{"compound": "TiPtSi", "space_group": "Pnma, orthorhombic", "method": "r2SCAN meta-GGA", "remark": "without LO-TO splitting", "highest Γ-point phonon frequency [cm^-1]": 450}
{"compound": "Lu2HfO5", "space_group": "C2/c, monoclinic", "method": "r2SCAN meta-GGA", "remark": "without LO-TO splitting", "highest Γ-point phonon frequency [cm^-1]": 722}
{"compound": "In3GaAsPSb2", "space_group": "Cm, monoclinic", "system": "-0.5% biaxial strain in the (001) plane", "method": "PET-OMAD-S (machine-learned potential)", "remark": "without LO-TO splitting", "highest Γ-point phonon frequency [cm^-1]": 329}
{"compound": "hexagonal-diamond Ge", "space_group": "P63/mmc", "system": "+2.4% biaxial strain in the (11-20) plane, other dimensions held", "method": "AM05", "remark": "without LO-TO splitting", "highest Γ-point phonon frequency [cm^-1]": 275, "experiment": "unstrained Ge (4-layer polytype, P63/mmc): highest zone-centre phonon 299 cm⁻¹ (powder, Raman)"}
{"compound": "Na4HgP2", "space_group": "R-3m, rhombohedral", "method": "GGA-PBEsol", "remark": "without LO-TO splitting", "highest Γ-point phonon frequency [cm^-1]": 338, "experiment": "highest zone-centre phonon 350 cm⁻¹ (powder, far-infrared absorption)"}
{"compound": "CuGaAl", "space_group": "P4/nmm, tetragonal", "method": "PET-MAD-S 1.6 (machine-learned potential)", "remark": "without LO-TO splitting", "highest Γ-point phonon frequency [cm^-1]": 308}
{"compound": "ScCd2BiO6", "space_group": "R3, rhombohedral", "method": "SevenNet-0 (machine-learned potential)", "remark": "without LO-TO splitting", "highest Γ-point phonon frequency [cm^-1]": 626}
{"compound": "Cu5Ge", "space_group": "R32", "method": "GGA-PBEsol", "remark": "without LO-TO splitting", "highest Γ-point phonon frequency [cm^-1]": 249}
{"compound": "Fr2AgAsCl6", "space_group": "Fm-3m", "system": "+1.2% biaxial strain in the (001) plane", "method": "r2SCAN meta-GGA", "remark": "without LO-TO splitting", "highest Γ-point phonon frequency [cm^-1]": 255}
{"compound": "Sn2PbSiO8", "space_group": "Cmmm, orthorhombic", "method": "r2SCAN meta-GGA", "remark": "without LO-TO splitting", "highest Γ-point phonon frequency [cm^-1]": 786}
{"compound": "HgZn3SeTe3", "space_group": "Pmm2, orthorhombic", "system": "+3.38% shear strain between [100] and [010]", "method": "Stillinger-Weber (force field)", "remark": "without LO-TO splitting", "highest Γ-point phonon frequency [cm^-1]": 305}
{"compound": "Sn2GePb5", "space_group": "Cmm2", "method": "DFT-LDA", "remark": "without LO-TO splitting", "highest Γ-point phonon frequency [cm^-1]": 192}
{"compound": "GaAl3BSb5", "space_group": "R3m, rhombohedral", "method": "SevenNet-l3i5 (machine-learned potential)", "remark": "without LO-TO splitting", "highest Γ-point phonon frequency [cm^-1]": 478}
{"compound": "PbTe", "space_group": "P63/mmc", "system": "+1.6% uniaxial strain along [11-20]", "method": "HSE06 hybrid DFT", "remark": "without LO-TO splitting", "highest Γ-point phonon frequency [cm^-1]": 107, "experiment": "unstrained PbTe (rocksalt, Fm-3m): highest zone-centre phonon 31.46 cm⁻¹ (296 K, inelastic neutron scattering)"}
{"compound": "Ga2Al3Bi5", "space_group": "I-4m2, tetragonal", "method": "PET-OMat-S+D3(BJ) (machine-learned potential)", "remark": "without LO-TO splitting", "highest Γ-point phonon frequency [cm^-1]": 305}
{"compound": "WNi2", "space_group": "Immm, orthorhombic", "method": "GGA-PBEsol", "remark": "without LO-TO splitting", "highest Γ-point phonon frequency [cm^-1]": 268}
{"compound": "tetragonal platinum monosulfide", "system": "-1% uniaxial strain along [100]", "method": "BEEF-vdW", "remark": "without LO-TO splitting", "highest Γ-point phonon frequency [cm^-1]": 440}
{"compound": "RbSr2O6At", "space_group": "R-3", "method": "GGA-PBEsol", "remark": "without LO-TO splitting", "highest Γ-point phonon frequency [cm^-1]": 644}
{"compound": "antiperovskite La3InO", "system": "at 0.5 GPa", "method": "GGA-PBEsol", "remark": "without LO-TO splitting", "highest Γ-point phonon frequency [cm^-1]": 359}
{"compound": "SrMgZnGa2", "space_group": "I-4m2", "system": "at 1 GPa", "method": "GGA-PBEsol", "remark": "without LO-TO splitting", "highest Γ-point phonon frequency [cm^-1]": 255}
{"compound": "Na6OTe2", "space_group": "Fm-3m, cubic", "method": "N12", "remark": "without LO-TO splitting", "highest Γ-point phonon frequency [cm^-1]": 416}
{"compound": "ScZr3", "space_group": "P4/mmm, tetragonal", "method": "PET-OMat-S (machine-learned potential)", "remark": "without LO-TO splitting", "highest Γ-point phonon frequency [cm^-1]": 156}
{"compound": "rock salt zirconium monoxide", "method": "DFT-LDA", "remark": "without LO-TO splitting", "highest Γ-point phonon frequency [cm^-1]": 420}
{"compound": "YInS2", "space_group": "P6_3/mmc, hexagonal", "method": "r2SCAN meta-GGA", "remark": "without LO-TO splitting", "highest Γ-point phonon frequency [cm^-1]": 307}
{"compound": "beta-gold monoselenide", "system": "+1.5% uniaxial strain along [001]", "method": "rVV10", "remark": "without LO-TO splitting", "highest Γ-point phonon frequency [cm^-1]": 207}
{"compound": "TaIrCoNi", "space_group": "I-4m2, tetragonal", "system": "on the lattice of TaIrPtNi", "method": "GGA-PBEsol", "remark": "without LO-TO splitting", "highest Γ-point phonon frequency [cm^-1]": 165}
{"compound": "WMoCoAl", "space_group": "F-43m, cubic", "method": "HSE06 hybrid DFT", "remark": "without LO-TO splitting", "highest Γ-point phonon frequency [cm^-1]": 331}
{"compound": "Sr6Bi3IBr2", "space_group": "C2/m", "method": "r2SCAN meta-GGA", "remark": "without LO-TO splitting", "highest Γ-point phonon frequency [cm^-1]": 135}
{"compound": "Pt3Ni2Au", "space_group": "P4/mmm", "system": "at 7.5 GPa", "method": "SevenNet-0 (machine-learned potential)", "remark": "without LO-TO splitting", "highest Γ-point phonon frequency [cm^-1]": 231}
{"compound": "CrMn2Ni", "space_group": "P4/mmm", "system": "-0.75% uniaxial strain along [100]", "method": "r2SCAN meta-GGA", "remark": "doubtful; without LO-TO splitting", "highest Γ-point phonon frequency [cm^-1]": 254}
{"compound": "KNaCd2Bi2", "space_group": "P4mm, tetragonal", "method": "GGA-PBEsol", "remark": "without LO-TO splitting", "highest Γ-point phonon frequency [cm^-1]": 134}
{"compound": "Ba2Sr2Cd4Si3Ge", "space_group": "I4mm, tetragonal", "method": "GGA-PBEsol", "remark": "without LO-TO splitting", "highest Γ-point phonon frequency [cm^-1]": 233}